Computed values

- SrLa3Te4 (Pm-3m): PBEsol enthalpy of formation -1.62 eV/atom
- MnP-type CrP (Pnma), treated as non-magnetic: r2SCAN mean atomic volume 12.0 Å3/atom; vs observed: CrP (Pnma): volume 12.47 Å³/atom (diffraction)
- Ge3Si (P3m1): HSE06 theoretical Eg (direct) 0.66 eV
- HgZn5Si6As12 (I-4), gap: own, wavelength: 800, thickness: 500: r2SCAN with independent particles and r2SCANh's gap polarization-dependent absorption edge shift 0.11 eV, optical absorption coefficient α at 800 nm 0.00 per μm, theoretical maximum solar cell efficiency for a film 500 nm thick 20.6 %, ε∞ (IPA) 10.64
- BiFeO3 (Cm): r2SCAN+U K0 78 GPa; vs observed: BiFeO3 (R3c): bulk modulus 100 GPa (powder, synchrotron XRD in a diamond anvil cell at room temperature)
- Pt5InAs (P4/mmm): r2SCAN smallest principal value of the phonon-limited resistivity tensor at 300 K 11.67 uOhm cm, electrical resistivity anisotropy ratio (max/min) 1.56, phonon-limited resistivity at 77 K from the Ziman formula (r2SCAN) 3.08 uOhm cm, temperature coefficient of resistivity (TCR) due to electron-phonon scattering at 300 K, calculated with r2SCAN 0.347 % per K, r2SCAN Drude scattering time τ at 300 K 35.4 fs, ħω_p (r²SCAN) 3.00 eV
- CsSrAsO3 (P2_13): DD-r2SCANH with spin-orbit coupling bandgap difference (lowest direct − fundamental, DD-r2SCANH) 0.07 eV
- (110) LiCu2VO4 surface (Pmn2_1): r2SCAN ionization potential 4.28 eV
- MgAlAsSe (Pmm2): HSE06 enthalpy of formation -0.99 eV/atom
- Zr6N5 (C2/m): r2SCAN enthalpy of formation -1.79 eV/atom
- (110) CuS surface (F-43m): r2SCAN work function Φ 6.06 eV
- Ru2GaAl (Fm-3m): r2SCAN+rVV10 mean atomic volume 13.3 Å3/atom
- Hf3W2Si3B (P6_3/mcm): r2SCAN K0 209 GPa
- Sc2AsSe (R-3m), spin-orbit: if heavy: r2SCAN minimum over directions of the phonon-limited resistivity ρ at 300 K (r2SCAN, with SOC correction if any) 17.67 uOhm cm, ρ_max/ρ_min over directions (r2SCAN, SOC-corrected where applicable) 1.25, phonon-limited electrical resistivity at 77 K from the Ziman formula 2.25 uOhm cm, r2SCAN phonon-limited temperature coefficient of resistivity α at 300 K with any correction for spin-orbit coupling 0.377 % per K, Drude momentum relaxation time of electrons at 300 K in r2SCAN, with any spin-orbit coupling correction included 12.4 fs, Drude plasma energy at the r2SCAN level, with any correction for the spin-orbit interaction 4.56 eV
- rhombohedral LaCuO3: r2SCAN spectral bandwidth of optical hyperbolicity 0.00 eV, CIE 1976 a,b chroma 16, lightness in CIE L*a*b* colour space 69, a* (redness/greenness) 3, CIE b* 16, minimum plasma frequency over polarization directions 4.17 eV
- InTe3 (Im-3m): r2SCAN+rVV10 degree of current spin polarization (negative when minority-spin dominated) 0.00 %, r.m.s. velocity on the Fermi surface 12.35 10⁵ m/s, smallest principal value of the plasma frequency tensor 7.65 eV, bulk resistivity times mean free path, ρ0λ 11.1 10⁻¹⁶ Ω m², resistivity × electron MFP, best axis 11.1 10⁻¹⁶ Ω m², ρλ along the worst axis 11.1 10⁻¹⁶ Ω m²
- SrGd3Ti4O12 (Pm), double counting: following, bands: r2scan, kelvin: 600, wavelength: 5000: r2SCAN+DMFT at 600 K with no U on the anions, paramagnetic, from the conductivity under 0.5 eV plasma energy ħω_p from σ1(ω) below 0.5 eV in dynamical mean-field theory 2.15 eV
- (001) Ag2AuTaTe4 surface (P-42m): r2SCAN+rVV10 E_surf 0.42 J/m^2
- YSbTe4 (Pm): r2SCAN degree of current spin polarization (negative when minority-spin dominated) 0.00 %, smallest principal value of the plasma frequency tensor 0.15 eV, maximum plasma frequency over all directions 5.86 eV, bulk resistivity times mean free path, ρ0λ 30.6 10⁻¹⁶ Ω m², resistivity × electron MFP, best axis 20.4 10⁻¹⁶ Ω m², r.m.s. velocity on the Fermi surface 12.24 10⁵ m/s
- Cu2Ag2Sn (P2_1/m): r2SCAN+rVV10 total magnetic moment per atom 0.00 μB/atom
- Hf2BiS (P6_3/mmc): r2SCAN, intrinsic part, bands filled at 300 K spin-Hall conductivity (SHC) at the r²SCAN level -321 ħ/e S/cm, r²SCAN intrinsic SHC for a spin current polarized along its flow direction 130 ħ/e S/cm
- (0001) MgSi2P2Cl2 surface (R-3m): r2SCAN+rVV10 E_surf 0.10 J/m^2
- TiTa7 (R-3m): PBEsol K0 193 GPa
- Eu2HoTaO6 (P2_1/c): Boltzmann equation in r2SCAN (remark: without scattering by spins) lattice thermal conductivity anisotropy κ_max/κ_min at 300 K (r2SCAN) 1.1, r2SCAN phonon thermal conductivity κph in the direction of poorest heat conduction at 300 K 3.69 W/(m·K), direction-averaged lattice contribution to the thermal conductivity at 300 K from Boltzmann transport theory at the r2SCAN level 3.96 W/(m·K)
- Ni4Ru2Rh (I4/mmm): r2SCAN theoretical E_gap 0.00 eV
- spinel Sn3N4: r2SCAN D_calc 7.42 g/cm^3, signed distance to the hull of all other phases (positive above) 89 meV atom⁻¹, atomization energy per atom 4.05 eV/atom; vs observed: density 7.42 g/cm³ (γ, spinel)
- Al4O2(BO4)(BO3) (Cmc2_1): HSE06 mean atomic volume 9.9 Å3/atom; vs observed: Al4O2(BO4)(BO3) (C2/m): volume 10.30 Å³/atom (293 K, diffraction)
- Ir2Si3Te3 (R-3), (2-1-13) surface: r2SCAN+rVV10 E_surf 1.30 J/m^2
- Hf2As3 (P4/nmm): r2SCAN+rVV10 mean atomic volume 19.5 Å3/atom
- Sr3La4C14 (Immm): r2SCAN modulus of elasticity in shear 33 GPa, tensile modulus 88 GPa
- BaC2O5 (Pna2_1): HSE06, of the electrons alone, at long wavelengths birefringence magnitude 0.156, refractive index 1.544
- Bi2Hg3TaF12 (P-1): r2SCAN+rVV10 enthalpy of formation -2.45 eV/atom